First-principles data

Calculations on CuGaGeP3 (P-1, no. 2) with r2SCAN+rVV10 yield a volume of 18.7 Å³ per atom.
With DFT-r2SCAN, we obtain for ScCoGa (P-62m, no. 189) a volume of 15.7 Å³ per atom.
Calculations on YCu5O4 (P-3m1, no. 164) with DFT-r2SCAN yield a volume of 11.8 Å³ per atom.
With DFT-r2SCAN, we obtain for P2O5 (C2221, no. 20) a volume of 14.0 Å³ per atom. When P2O5 (Pnma) is measured, the volume is 11.69 Å³/atom (diffraction).
With DFT-r2SCAN, we obtain for Ca2CuSe3 (Cmc21, no. 36) a volume of 23.9 Å³ per atom.
Calculations on Ba2CuTe3 (Cmcm, no. 63) with DFT-r2SCAN yield a volume of 37.4 Å³ per atom.
Calculations on VRhGa2 (P21, no. 4) with DFT-r2SCAN yield a volume of 14.5 Å³ per atom.
With r2SCAN+rVV10, we obtain for YCrNbO7 (P-1) a volume of 14.9 Å³ per atom.
With r2SCAN+rVV10, we obtain for LiSc2O2N (P-3m1, no. 164) a volume of 10.5 Å³ per atom.
With r2SCAN+U, we obtain for CuFeCrO3 (P-1, no. 2) a volume of 11.2 Å³ per atom.
With r2SCAN+rVV10, we obtain for FeSc2TaS6 (I-4m2, no. 119) a volume of 20.2 Å³ per atom.
Calculations on La2YRhO6 (Pc, no. 7) with DFT-r2SCAN yield a volume of 13.8 Å³ per atom.
With DFT-HSE06, we obtain for α-Ti3O5 a volume of 11.5 Å³ per atom. Experiment gives it a volume of 10.77 Å³/atom (diffraction).
With DFT-r2SCAN, we obtain for NiPtCu (I4mm, no. 107) a volume of 12.6 Å³ per atom.
Calculations on Al4SiC2 (Pm, no. 6) with DFT-r2SCAN yield a volume of 13.2 Å³ per atom.
Calculations on Ga5C (C2/m, no. 12) with DFT-r2SCAN yield a volume of 17.7 Å³ per atom.
With DFT-r2SCAN, we obtain for Ca2TiSe4 (Pnma, no. 62) a volume of 29.4 Å³ per atom.
With r2SCAN+rVV10, we obtain for Hf3O5(O2) (Immm, no. 71) a volume of 10.9 Å³ per atom.
With DFT-HSE06, we obtain for Sc2IrO5 (Cc, no. 9) a volume of 11.4 Å³ per atom.
With r2SCAN+U, we obtain for LaNiInRuO6 (R3, no. 146) a volume of 12.0 Å³ per atom.
With DFT-PBEsol, we obtain for MnFeAl2 (I4/mmm) a volume of 12.0 Å³ per atom.
With DFT-HSE06, we obtain for BaBe(CO3)2 (C2, no. 5) a volume of 12.8 Å³ per atom.
With DFT-r2SCAN, we obtain for Y2Pt3Si (P63/mmc, no. 194) a volume of 20.5 Å³ per atom.
With DFT-r2SCAN, we obtain for AgInS2 (Fd-3m, no. 227) a volume of 19.9 Å³ per atom. When AgInS2 (R-3m) is measured, the volume is 19.76 Å³/atom (diffraction).